First-principles data

1. tetragonal YScTe in P4/nmm, no. 129: MACE-MPA-0 (machine-learned potential) volume per atom 25.1 Å³ per atom
2. Mg2CuInS4 in I-42m: r2SCAN volume per atom 21.9 Å³ per atom
3. MgGa5O8 in F-43m: r²SCAN-L volume per atom 10.8 Å³ per atom
4. TiS2 in Pbcn: PBEsol volume per atom 18.2 Å³ per atom; vs measured: TiS2 (C2/m): volume 39.12 Å³/atom (diffraction)
5. monoclinic ordered Ga2Te2.5Se0.5 in Cm, no. 8: vdW-DF2 volume per atom 35.3 Å³ per atom
6. tetragonal AlAsO4 in I-4, no. 82: HSE06 volume per atom 16.9 Å³ per atom; vs measured: AlAsO4 (P3121): volume 13.61 Å³/atom (173 K, diffraction)
7. tetragonal HfRhPtZn in I-4m2, no. 119: HSE06 volume per atom 15.6 Å³ per atom
8. hexagonal Zr4Al5B3 in P-6m2, no. 187: r2SCAN volume per atom 15.2 Å³ per atom
9. IrRh7 in Fm-3m: PET-MAD-S 1.6 (machine-learned potential) volume per atom 13.8 Å³ per atom
10. monoclinic HfPd in P21/m, no. 11: HSE06 volume per atom 18.6 Å³ per atom
11. chalcopyrite MgSnP2: HSE06 volume per atom 24.9 Å³ per atom
12. CaF2-type NiSi2, (111) in-plane biaxial strain of +3.6%: r2SCAN volume per atom 13.7 Å³ per atom; vs measured: unstrained NiSi2 (Fm-3m): volume 13.17 Å³/atom (diffraction)
13. cubic ordered Mg2Sn0.5Ge0.5O4 in F-43m, no. 216: r2SCAN volume per atom 10.7 Å³ per atom
14. rhombohedral ordered Cd0.2Hg0.4Zn0.4Se in R3m, no. 160, (0001) in-plane biaxial strain of +2.4%: Stillinger-Weber (force field) volume per atom 26.4 Å³ per atom
15. orthorhombic NaInSeTe in I212121, no. 24: SevenNet-0 (machine-learned potential) (remark: doubtful: it relaxed to a cell whose proportions differ from the given one's by over 8%) volume per atom 35.5 Å³ per atom
16. tetragonal ordered Ta0.2Nb0.8 in I4/m, no. 87: PET-MAD-S 1.6 (machine-learned potential) volume per atom 18.2 Å³ per atom